Calculated properties

YCoBN (#129)
functional: DFT-r2SCAN
B0: 207 GPa

Ba4InTaO8 (Cmmm)
functional: DFT-r2SCAN
B0: 111 GPa

PbAl2S4 (Cccm)
functional: DFT-r2SCAN
B0: 40 GPa

oP10-CrB4
functional: DFT-r2SCAN
B0: 282 GPa
experimental value: bulk modulus = 230 GPa (powder, high-pressure X-ray diffraction)

Sc3ZrGe3 (#161)
functional: DFT-r2SCAN
B0: 95 GPa

Fe6CoSi (#123)
functional: r²SCAN+rVV10
B0: 187 GPa

TiTaRe2 (#225)
functional: DFT-r2SCAN
B0: 272 GPa

Hf2Fe3Cu (P63/mmc)
functional: DFT-r2SCAN
B0: 149 GPa

CoOs7 (P-6m2)
functional: DFT-r2SCAN
B0: 390 GPa

LaTa7O19 (#188)
functional: DFT-r2SCAN
B0: 201 GPa

Cu2ZnSiTe3S (#8)
functional: DFT-r2SCAN
B0: 62 GPa

Sn5Se4 (#14)
functional: r²SCAN+rVV10
B0: 28 GPa

MgAu7 (#225)
functional: r²SCAN+rVV10
B0: 150 GPa

AlAsO4 (P3121)
functional: DFT-r2SCAN
B0: 34 GPa
experimental value: bulk modulus = 36 GPa (trigonal)

K2CuSb (#63)
functional: DFT-r2SCAN
B0: 20 GPa

Sc8Ti9WB36 (#166)
functional: DFT-r2SCAN
B0: 235 GPa

Hf2ZrB6 (#191)
functional: DFT-r2SCAN
B0: 252 GPa

Ag8V7ReF48 (R-3)
functional: DFT-r2SCAN
B0: 17 GPa

NaCu(SO4)F (#15)
functional: r²SCAN+U
B0: 58 GPa

AgSeCN (#160)
functional: DFT-r2SCAN
B0: 26 GPa

orthorhombic CoTe2
functional: DFT-r2SCAN
B0: 75 GPa

NdTe3 (Cmcm)
functional: DFT-r2SCAN
B0: 34 GPa

Co3Te8 (#148)
functional: DFT-r2SCAN
B0: 56 GPa

Ag2CdSiS4 (#7)
functional: r²SCAN+rVV10
B0: 63 GPa

Sc6Se2S (#14)
functional: DFT-r2SCAN
B0: 76 GPa

Fe2Rh5Si (Pbam)
functional: DFT-r2SCAN
B0: 236 GPa

Ba2MgMoO6 (#225)
functional: r²SCAN+U
B0: 134 GPa

Hf15TaO32 (P1)
functional: DFT-r2SCAN
B0: 217 GPa

Nb25S48 (#8)
functional: r²SCAN+rVV10
B0: 58 GPa

Ti2Ta4Nb5 (#2)
functional: r²SCAN+rVV10
B0: 175 GPa

AcNi2 (P6/mmm)
functional: DFT-r2SCAN
B0: 84 GPa

CaB5O7F3 (#36)
functional: DFT-r2SCAN
B0: 49 GPa